Computed values

Task: estimate the HSEsol result for La3LuSe6 (Pnnm).
Answer: average volume per atom 26 Å³ per atom
Measurements on it find a volume of 26.68 Å³/atom (193 K, diffraction).

Task: estimate the AM05 result for Cs2HgCl4 (Pnma).
Answer: average volume per atom 39 Å³ per atom
Experimentally, it has a volume of 35.76 Å³/atom (295 K, diffraction).

Q: What does BEEF-vdW give for CoSb3 skutterudite?
A: The average volume per atom is 24 Å³ per atom.
In experiments on it, the volume is 23.05 Å³/atom (diffraction).

Task: estimate the rVV10 result for diamond-cubic Ge (Fd-3m).
Answer: average volume per atom 24 Å³ per atom
Experimentally, it has a volume of 22.63 Å³/atom (298 K, diffraction).

Task: estimate the DFT (PBEsol) result for Pb2VO2(SeO3)2Cl (P2_1).
Answer: average volume per atom 16 Å³ per atom
As measured, Pb2VO2(SeO3)2Cl (P21) has a volume of 15.75 Å³/atom (293 K, diffraction).

Q: What does vdW-DF-cx give for PbVO2(SeO3)F (Pbca)?
A: The average volume per atom is 14 Å³ per atom.
In the lab, PbVO2(SeO3)F (Pbca) shows a volume of 14.46 Å³/atom (293 K, diffraction).

Task: estimate the r²SCANh result for Cs2CuCl4 (Pnma).
Answer: average volume per atom 33 Å³ per atom
In the lab, it shows a volume of 32.88 Å³/atom (diffraction).

Task: estimate the rev-vdW-DF2 result for Co2Si (Pnma).
Answer: average volume per atom 10 Å³ per atom
When it is measured, the volume is 10.89 Å³/atom (diffraction).

Task: estimate the rVV10 result for beta-LiAl.
Answer: average volume per atom 16 Å³ per atom

Task: estimate the revPBE+D3 result for Rb4Ge(P2Se6)2 (Pca21).
Answer: average volume per atom 29 Å³ per atom
Measurements on Rb4Ge(P2Se6)2 (Pca21) find a volume of 30.18 Å³/atom (293 K, diffraction).

Q: What does r2SCAN meta-GGA give for CdSb-type ZnAs?
A: The average volume per atom is 19 Å³ per atom.
Experimentally, it has a volume of 19.49 Å³/atom (300 K, diffraction).

Task: estimate the rVV10 result for ZrSnS3 (Pnma).
Answer: average volume per atom 25 Å³ per atom
As measured, ZrSnS3 (Pnma) has a volume of 23.63 Å³/atom (295 K, diffraction).

Task: estimate the HSE06 hybrid DFT result for CdP4 (P2_1/c).
Answer: average volume per atom 21 Å³ per atom
As measured, it has a volume of 20.67 Å³/atom (diffraction).

Task: estimate the rev-vdW-DF2 result for Tl2Hg3S4 (C2/c).
Answer: average volume per atom 26 Å³ per atom
Experiment gives it a volume of 25.07 Å³/atom (293 K, diffraction).

Q: What does B3LYP give for orthorhombic CsPbBr3?
A: The average volume per atom is 43 Å³ per atom.
Experiment gives CsPbBr3 (Pnma) a volume of 39.83 Å³/atom (diffraction).

Q: What does DFT (PBEsol) give for Ba2GaSe4 (P2_1/c)?
A: The average volume per atom is 30 Å³ per atom.

Q: What does rev-vdW-DF2 give for orthorhombic CaZrO3 (Pnma)?
A: The average volume per atom is 13 Å³ per atom.
In experiments on CaZrO3 (Pnma), the volume is 12.87 Å³/atom (diffraction).

Task: estimate the optB86b-vdW result for NbCo3 (P6_3mc).
Answer: average volume per atom 12 Å³ per atom

Q: What does vdW-DF3-opt2 give for skutterudite CeFe4P12?
A: The average volume per atom is 14 Å³ per atom.

Q: What does RPBE give for Sn2Ta2O7 (Fd-3m)?
A: The average volume per atom is 14 Å³ per atom.
Measurements on Sn2Ta2O7 (Fd-3m) find a volume of 13.04 Å³/atom (diffraction).

Task: estimate the HSE06 hybrid DFT result for Li2SiO3 (Cmc2_1).
Answer: average volume per atom 10 Å³ per atom
In experiments on it, the volume is 9.83 Å³/atom (298 K, diffraction).

Q: What does r²SCAN-L give for antifluorite K2Se?
A: The average volume per atom is 37 Å³ per atom.
In experiments on K2Se (Fm-3m), the volume is 37.69 Å³/atom (diffraction).

Task: estimate the DFT (PBEsol) result for ZB InAs.
Answer: average volume per atom 28 Å³ per atom
When it is measured, the volume is 27.79 Å³/atom (diffraction).

Q: What does r2SCAN meta-GGA give for antifluorite Na2Te?
A: The average volume per atom is 32 Å³ per atom.
Experiment gives it a volume of 32.60 Å³/atom (diffraction).